Calculated properties

Q: What does LAK give for columbite titanium(IV) oxide (uniaxial strain ∥ [001]: +1.6%)?
A: The mean atomic volume is 10.6 Å^3/atom.
As measured, unstrained TiO2 (P42/mnm) has a volume of 10.40 Å³/atom (diffraction).

Task: estimate the CHGNet 0.3.0 (machine-learned potential) result for SnSi3Ge4 (Cm, #8) (Cm-type order, 33% pairs of dissimilar atoms).
Answer: mean atomic volume 23.8 Å^3/atom

Q: What does DFT (r2SCAN) give for WAsI (P-6m2) (at 3 GPa)?
A: The density of electronic states g(E) within roughly 0.2 eV on either side of the Fermi level is 0.705 states/eV per atom.

Q: What does HSE06@PBE give for In3GaSe4 (P3m1) (-0.75% uniaxial strain along [1-100])?
A: The calculated min. direct gap is 1.011 eV.

Task: estimate the PET-OMat-S (machine-learned potential) result for Hf5ZrN6 (P-3m1).
Answer: elastic stiffness constant C44 166.6 GPa, Voigt-Reuss-Hill Poisson ratio ν_VRH 0.271, longitudinal wave velocity of the polycrystalline aggregate 5.841 km/s, shear sound speed (polycrystalline) 3.272 km/s and Debye temperature ΘD from the average sound velocity 477.2 K

Q: What does DFT (PBE) give for rock salt germanium(II) telluride?
A: The calculated VBM–CBM gap is 0.30 eV.
When GeTe (R3m) is measured, the optical gap is 0.8 eV (crystalline, approximate absorption edge, probably Burstein-shifted above the true gap).

Q: What does DFT-LDA give for HgZn4S5 (I-4m2, #119)?
A: The calculated min. direct gap is 0.931 eV.

Q: What does DFT (r2SCAN) give for 19H-SiC (P3m1)?
A: The calculated VBM–CBM gap is 2.34 eV.
When SiC (8-layer polytype, P63mc) is measured, the band gap is 2.8 eV (optical).

Q: What does PET-MAD-S 1.6 (machine-learned potential) give for PbGeSi4 (Imm2, #44)?
A: The mean atomic volume is 23.7 Å^3/atom.

Q: What does DFT (PBEsol) give for SnSi4C3Ge2 (P3m1, #156) (external pressure of 10 GPa)?
A: The mean atomic volume is 14.1 Å^3/atom.

Q: What does vdW-DF2 give for Ba2Sb (I4/mmm, #139)?
A: The mean atomic volume is 46.3 Å^3/atom.

Task: estimate the SevenNet-0 (machine-learned potential) result for InScO3 (R32, #155).
Answer: elastic stiffness constant C44 61.27 GPa, Voigt-Reuss-Hill Poisson ratio ν_VRH 0.333, longitudinal wave velocity of the polycrystalline aggregate 6.621 km/s, shear sound speed (polycrystalline) 3.310 km/s and Debye temperature ΘD from the average sound velocity 474.3 K

Task: estimate the DFT (PBE) result for anti-CdCl2-type dicesium oxide (R-3m, #166).
Answer: CBM effective mass 0.36 m_0

Q: What does DFT (r2SCAN) give for MnRb6O4 (P6_3mc, #186) (remark: not the ground state)?
A: The max. atomic spin moment ms is 3.677 Bohr magnetons.

Task: estimate the vdW-DF result for CuSr2O4 (I4/mmm, #139) (uniaxial strain ∥ [001]: +3%).
Answer: mean atomic volume 14.4 Å^3/atom

Q: What does DFT (PBE) give for Ga2In2SeTe3 (Fmm2, #42)?
A: The mean atomic volume is 30.3 Å^3/atom.